Computed values

DFT-PBEsol predicts that triclinic BiMnAsO<sub>5</sub> (P-1) has a magnetic moment of 0.00 μB per atom.

HSE06+D3(BJ) gives orthorhombic C<sub>6</sub>H<sub>10</sub>N<sub>2</sub>O<sub>4</sub> (Ibam) (at 4.5 GPa) a volume of 7.0 Å³ per atom. Experiment gives C6H10N2O4 (Ibam) at ambient pressure a volume of 8.17 Å³/atom (293 K, diffraction).

MS2 gives trigonal HfTaSnTe<sub>6</sub> (hafnium tantalum tin telluride) (P3m1) a theoretical band gap of 0.00 eV.

DFT-PBEsol gives hexagonal RbLa<sub>2</sub>TlSe<sub>4</sub> (rubidium lanthanum thallium selenide) (P-6m2) a volume of 31.9 Å³ per atom.

optB88-vdW gives cubic Pt<sub>3</sub>Al intermetallic (Pm-3m) (biaxial ε<sub>∥</sub> = +2%, (111) plane) a density of states within about 0.2 eV of the Fermi level of 0.725 states/eV per atom, a mean Fermi velocity of 3.770 10⁵ m/s, an energy relative to the unstrained cell of 12.67 meV/atom and a mean in-plane stress, positive in tension of 6.360 GPa.

SevenNet-0 (machine-learned potential) gives CrAl2Mo2C5 (R3m) a lowest optical phonon at the zone centre (negative if imaginary) of -44.39 cm⁻¹.

r2SCANh gives monoclinic Tl<sub>2</sub>CaMn<sub>2</sub>Te<sub>4</sub> (thallium calcium manganese telluride) (C2/m) a magnetic moment of 0.00 μB per atom.

hybrid DFT (HSE06) gives tetragonal RuNiCu<sub>3</sub>Al<sub>5</sub> intermetallic (P4mm) a volume of 13.0 Å³ per atom.

PET-OMat-S (machine-learned potential) gives tetragonal Au<sub>4</sub>Ni intermetallic (I4/mmm) a volume of 16.4 Å³ per atom.

DFT-PBEsol predicts that Hg2Mg3SSe4 (R3m) (+1.6% uniaxial strain along [0001]) has an energy relative to the unstrained cell of 1.205 meV/atom and a uniaxial stress, positive in tension of 0.940 GPa.

DFT-PBEsol gives Ca2Au5Al2 (P4/mmm) (+1% biaxial strain in the (100) plane, other dimensions held) an energy relative to the unstrained cell of 2.290 meV/atom and a mean in-plane stress, positive in tension of 1.856 GPa.

DFT (r2SCAN) predicts that SrAgSn (P-6m2) has a formation energy of -0.56 eV per atom.